formula & space group & case & method & remark & result & measured \\
\hline
Fe₂WCSn & P4/mmm & biaxially strained by -2% in the (001) plane & mBEEF & - & calculated bandgap energy 0.00 eV & - \\
Ge₂Sb₂Te₃S₂ & Cm & in the Sn₂Sb₂Te₃S₂ lattice & DFT-HSE06 & - & calculated bandgap energy 0.20 eV & - \\
Mg2SiGeP2As2 & P1 & P1 order with 50% unlike pairs & DFT-r2SCAN & - & energy relative to the C2 ordering with 67% unlike pairs 2.798 meV atom⁻¹ & - \\
CaAgPb₂ & P4/nmm & - & SOGGA & - & volume 25.3 Å^3/atom & - \\
In₂STe₂ & Imm2 & - & DFT-PBEsol & - & calculated bandgap energy 0.87 eV & - \\
Ca2IrNi3P4 & P-4m2 & at 4 GPa & PBEsol+DMFT & - & largest persistent d-electron local moment in the paramagnet 0.146 μB; maximum equal-time d-shell moment 0.996 μB; QP mass enhancement 1.161 & - \\
Pt₂Ni₃IrAl₆ & Amm2 & - & SCAN & - & calculated bandgap energy 0.00 eV & - \\
UCo₅Si₃ & P4/mmm & biaxially strained by +2.25% in the (001) plane & DFT-PBEsol & - & strain along the (001) plane normal -4.983 % & - \\
CuTiF6 & I4/m & - & DFT-PBEsol & - & volume 13.9 Å^3/atom & - \\
C₂H₄Sb₄ & Cc & - & rVV10 & - & volume 20.1 Å^3/atom & - \\
Sn₄SSe₂Te & P4/mmm & - & SG4 & - & volume 26.6 Å^3/atom & - \\
CrMoPt₂Ni₁₂ & Cmmm & strained +4.5% in shear between [001] and [010] & optB88-vdW & - & calculated bandgap energy 0.00 eV & - \\
Cd4GeSiO8 & P2/m & +2.4% biaxial strain in the (010) plane, other dimensions held & DFT (LDA) & - & calculated bandgap energy 0.49 eV & - \\
AgAlTe₂ & Amm2 & - & DFT-r2SCAN & - & mean density of states in a window of roughly ±0.4 eV centred on EF 0.146 states/eV per atom & - \\
Sn₃SSe₃Te₂ & P3m1 & ordered, space group P3m1, 25% unlike pairs & DFT (LDA) & - & mean density of states in a window of roughly ±0.4 eV centred on EF 0.304 states/eV per atom & - \\
Hf₂ZrCo₂Ga₆ & Pmmn & - & DFT-PBE & - & cell length a 5.368 Å; cell length b 8.626 Å; unit-cell edge length c 7.630 Å & - \\
WMoAs2Br2 & P3m1 & - & r2SCAN+D3(BJ) & - & cell length a 3.277 Å; unit-cell edge length c 13.18 Å; theoretical density 7.983 g cm⁻³; average nearest-neighbor distance 2.565 Å; smallest first-neighbour distance of molybdenum 2.553 Å; distance from Mo to its farthest first-shell neighbor 2.586 Å & - \\
ZnO2 & Pa-3 & +3% uniaxial strain along [111], other dimensions held & DFT-r2SCAN & - & ΔE vs. the undeformed cell 6.626 meV atom⁻¹; uniaxial stress σ (positive in tension) 7.384 GPa & - \\
Pb₂Hg₃Se₂Te₃ & C2/m & - & DFT (LDA) & - & mean density of states in a window of roughly ±0.2 eV centred on EF 0.130 states/eV per atom & - \\
Sc₃As₄ & I4̄3d & in the U₃As₄ lattice & DFT-PBEsol & - & average nearest-neighbor distance 2.858 Å; Sc-site bond length averaged over the 8 nearest neighbours 2.896 Å & - \\
Pb₂TiTaO₆ & P4/mmm & - & MACE-MPA-0 (machine-learned potential) & without LO-TO splitting & highest Γ-point phonon frequency 541 1/cm & - \\
C₁₀H₂Br₂O₂S₂ & C2/c & - & rVV10 & - & volume 14.3 Å^3/atom & volume 14.72 Å³/atom (100 K, diffraction) \\
CrMn₂Ir & Fm3̄m & - & DFT-PBEsol & doubtful: the cell is unstable against strain in DFT & bulk modulus B 183 GPa & - \\
ScTiMn₂ & P4/mmm & - & DFT-PBEsol & - & net spin moment 0.64 μ_B/atom & - \\
Nd₂Ni₄AlSi₃ & P4̄m2 & - & DFT-r2SCAN & - & mean density of states in a window of roughly ±0.2 eV centred on EF 0.667 states/eV per atom; spin polarisation near the Fermi level 11.18 %; largest local magnetic moment (spin contribution) 2.764 μB & - \\
gamma′-Co₄N & - & uniaxial [001] strain of -2% & PBEsol+DMFT & - & calculated bandgap energy 0.00 eV & - \\
CeBiTe & P4/nmm & - & HSEsol & - & calculated bandgap energy 0.00 eV & - \\
Nb₂VCr₂N₅ & R3m & - & DFT-PBEsol & - & volume 9.3 Å^3/atom & - \\
HfTaTeSSe₂ & Pm & biaxially strained by +2.4% in the (001) plane & MVS & - & mean density of states in a window of roughly ±0.4 eV centred on EF 0.456 states/eV per atom & - \\
VRuCoNi & Pmmm & on the lattice of VRuCoPt & PET-OMat-S (machine-learned potential) & - & GH 94.84 GPa; Hill-averaged Young's modulus 239.5 GPa; isotropic Poisson ratio (VRH) 0.263; polycrystalline longitudinal elastic wave velocity vl 5.883 km s⁻¹; transverse sound velocity vt of the polycrystalline aggregate 3.338 km s⁻¹; θD from the mean sound velocity 468.1 K & - \\
MnRh₂Pd₆ & C2/m & - & SevenNet-0 (machine-learned potential) & not the ground state & ΔEf -0.02 eV atom⁻¹ & - \\
W₃VS₇Te & P3m1 & ferromagnetic (101̄0) planes stacked antiferromagnetically & HSE06+D3(BJ) & - & largest local magnetic moment (spin contribution) 0.695 μB & - \\